* DyCsSe2 in R-3m: the Hubbard-I limit (on PBEsol, with multiplets scaled to measurement) valency of the f-element ion within the Hubbard-I approximation 3, energy cost of promoting an electron from the occupied bands into the f states within Hubbard-I 3.5 eV